{"compound": "BiVF6", "space_group": "No. 148", "method": "GGA-PBEsol", "DOS within ~0.2 eV of E_F [states/eV per atom]": 0.947, "spin polarization around the Fermi energy [%]": 100, "maximum site-projected spin moment [μB]": 1.842}
{"compound": "Ti2Co4IrPt", "space_group": "P4/mmm", "method": "MACE-MPA-0 (machine-learned potential)", "average volume per atom [Å^3/atom]": 12.9}
{"compound": "K2TeO2F4", "space_group": "I4/m", "method": "r²SCAN", "electron effective mass [m_e]": 0.90}
{"compound": "zinc titanium nitride", "space_group": "No. 141", "method": "HSE", "E_form [eV per atom]": -0.84}
{"compound": "Pb2YNbO6", "space_group": "No. 12", "method": "HSE", "unit cell dimension a [Å]": 9.993, "length of lattice vector b [Å]": 5.844, "lattice parameter c [Å]": 5.962, "ρ_calc [g/cm^3]": 8.043, "mean distance to the closest neighbouring atom [Å]": 2.121, "conventional-cell β [°]": 124.8}
{"compound": "4H-silver", "space_group": "No. 194", "method": "GFN1-xTB (tight binding)", "average volume per atom [Å^3/atom]": 18.9, "observed": "volume = 18.04 Å³/atom (diffraction)"}
{"compound": "uranium monobismuthide", "space_group": "No. 221", "method": "PBEsol+SOC", "DOS within ~0.2 eV of E_F [states/eV per atom]": 2.378, "maximum site-projected spin moment [μB]": 2.316, "magnitude of the largest atomic orbital magnetic moment [μB]": 2.318, "observed": "UBi (Fm-3m): ordered moment = 3 μB (for U, neutron diffraction)"}
{"compound": "LuCuSSe", "space_group": "No. 12", "method": "HSE", "computed VBM–CBM gap [eV]": 2.34}
{"compound": "CsAsCl6", "space_group": "No. 216", "system": "cell parameters taken from CsVCl6", "method": "HSE", "ν (Hill average)": 0.353, "longitudinal acoustic velocity (polycrystalline average) [km/s]": 1.769, "aggregate shear-wave velocity V_S [km/s]": 0.844, "θ_D^el [K]": 85.95}
{"compound": "CdGeS2", "space_group": "P4/mmm", "method": "GAM", "computed VBM–CBM gap [eV]": 0.00}
{"compound": "TaWCo6", "space_group": "No. 25", "method": "PET-OMat-S (machine-learned potential)", "remark": "without LO-TO splitting", "top zone-centre optical mode [cm^-1]": 270}
{"compound": "CsRbLi2Br4", "space_group": "No. 44", "system": "strained +2.4% in shear between [100] and [010]", "method": "GGA-PBEsol", "electron effective mass [m_e]": 0.37}
{"compound": "CuFeBr2I2", "space_group": "No. 1", "method": "SCAN0", "total magnetic moment per atom [μ_B/atom]": 0.00}
{"compound": "hexagonal triuranium octoxide", "system": "starting from the Amm2 structure", "method": "PBEsol+SOC", "remark": "doubtful: differences from other cells or methods may come from unequal k-meshes, smearings or other settings", "total magnetic moment per atom [μ_B/atom]": 0.13}
{"compound": "V2Au3Zn", "space_group": "No. 123", "system": "cell parameters taken from V2Pt3Zn", "method": "WC", "DOS within ~0.2 eV of E_F [states/eV per atom]": 0.918}
{"compound": "Pd3Ni3Ag2AuIn6", "space_group": "No. 146", "method": "HSE", "DOS within ~0.4 eV of E_F [states/eV per atom]": 0.376}
{"compound": "Y4LuSb5", "space_group": "No. 87", "method": "mBEEF", "DOS within ~0.2 eV of E_F [states/eV per atom]": 0.117}
{"compound": "CdHgOTe", "space_group": "No. 81", "system": "+0.75% isotropic strain within the (001) plane", "method": "HSE", "computed VBM–CBM gap [eV]": 0.00}
{"compound": "Ba5Mg", "space_group": "No. 123", "method": "HISS", "computed VBM–CBM gap [eV]": 0.00}
{"compound": "ErSb2O4Cl", "space_group": "No. 123", "method": "MACE-MPA-0 (machine-learned potential)", "G_VRH [GPa]": 44.88, "Hill-averaged Young's modulus [GPa]": 115.3, "C11 [GPa]": 195.3, "C12 [GPa]": 103.4, "C13 [GPa]": 43.30, "C33 [GPa]": 102.3}
{"compound": "Mn4FeRu3Ni4In4", "space_group": "P-43m", "method": "MACE-MPA-0 (machine-learned potential)", "longitudinal acoustic velocity (polycrystalline average) [km/s]": 4.670, "aggregate shear-wave velocity V_S [km/s]": 2.199, "θ_D^el [K]": 300.9}
{"compound": "CuOF", "space_group": "No. 12", "method": "r²SCAN", "remark": "doubtful", "E_form [eV per atom]": -0.86}
{"compound": "CaCu2O3", "space_group": "No. 59", "system": "-0.5% isotropic strain within the (001) plane", "method": "optB86b-vdW", "DOS within ~0.4 eV of E_F [states/eV per atom]": 0.285}
{"compound": "PdS2Br6", "space_group": "No. 2", "method": "SevenNet-0+D3(BJ) (machine-learned potential)", "bulk modulus B [GPa]": 11}